Computed values

* B2 AlRu: DFT-PBE unit cell dimension a 3.003 Å, crystallographic density Dx 7.851 g/cm3, mean nearest-neighbour distance 2.601 Å, minimum interatomic distance 2.601 Å [measured: a = 2.992 Å (quoted from Fleischer et al.), density = 7.95 g/cm³ (B2)]
* VMoN2 (P-3m1), (10-10) surface, 4.8 Å film: PET-OMAD-S (machine-learned potential) surface energy σ 2.00 J m⁻²
* InGaAlP3 (Cm): DFT-PBE average volume per atom 22.5 Å^3/atom
* Zn4Sn2SiGeN8 (P1): DFT-PBEsol calculated energy gap 1.22 eV
* Li2GeSe2S (Cc): DFT-PBE (remark: doubtful) hole effective mass mh* harmonically averaged over directions 1.374 m₀
* InGaSeTe (R3m), 2D slab, 1 layer: DFT-PBEsol (remark: doubtful) ionization potential 5.84 eV
* VSnS4 (P2/m), 2D slab, 2 layers: PBE+D3(BJ) (remark: doubtful: the cells may differ in a second way, such as a distortion that only some of them made, so their differences needn't come from the stated change) density of states N(E) averaged over approximately EF ± 0.2 eV 0.376 states/eV per atom, spin polarisation near the Fermi level 69.00 %, largest local magnetic moment (spin contribution) 0.804 μB
* NbW2 (P-3m1): DFT-PBEsol formation energy -0.07 eV per atom